Calculated properties

Compound, Space group, System, Functional, Volume [Å³/atom], experiment
Y2ZrBi2Se, P63/mmc, -, DFT-r2SCAN, 27, -
CrBi2SbS6, P21/m, -, r2SCAN+rVV10, 24, -
Mo3HfO6, C2, -, DFT-r2SCAN, 12, -
InAgS2, R-3m, -, HSEsol, 19, volume = 19.76 Å³/atom (diffraction)
FeGe4As, P3m1, -, DFT-r2SCAN, 23, -
TiZn2Te4, P3, -, r2SCAN+rVV10, 29, -
Sr3O6S, P-1, -, DFT-r2SCAN, 16, -
CrTa17N9, Cm, -, DFT-r2SCAN, 13, -
V4Cu3O12, Im-3, -, DFT-r2SCAN, 10, -
HfNiY3N5, R3m, -, DFT-r2SCAN, 14, -
Mg3Y2P4, P2/m, -, DFT-r2SCAN, 21, -
Ir2BiO7, Imma, -, r2SCAN+rVV10, 12, -
GeMo2N4, Aea2, -, DFT-r2SCAN, 11, -
IrSe3, P-1, spin polarization neglected, r2SCAN+rVV10, 20, -
GaAuSr2S4, P42/mmc, spin polarization neglected, DFT-r2SCAN, 26, -
MnLi6O4, Pnma, -, r2SCAN+U, 9, -
Mg4Mn3Ga3, R3, -, DFT-r2SCAN, 17, -
TaInF3, P1, -, DFT-r2SCAN, 18, -
Cr2AuSbO4, P3, -, r2SCAN+U+rVV10, 14, -
InC, P-3m1, -, r2SCAN+rVV10, 23, -
Ba4Sb2O9, C2/c, -, DFT-r2SCAN, 16, -
MoCrF7, P-1, -, r2SCAN+U+rVV10, 12, -
SmNa3Sb2, Ia-3, -, r2SCAN+rVV10, 33, -
TiSi2N4, P-3m1, -, DFT-r2SCAN, 10, -
Ba4IrO8, C2/m, -, DFT-r2SCAN, 16, -
ZnAg2Tc, R-3m, -, DFT-r2SCAN, 16, -
Li3Bi, P63/mmc, -, r2SCAN+rVV10, 21, -
RhGaFeCuO5, P3m1, -, HSE06+D3, 11, -
Zr4ThBa2N8, I4/mmm, -, DFT-r2SCAN, 16, -
BeHgS2, I-42d, -, DFT-HSE06, 19, -
RuMg, P4/nmm, -, DFT-r2SCAN, 16, -
Ni2SbP, P21/m, -, r2SCAN+rVV10, 15, -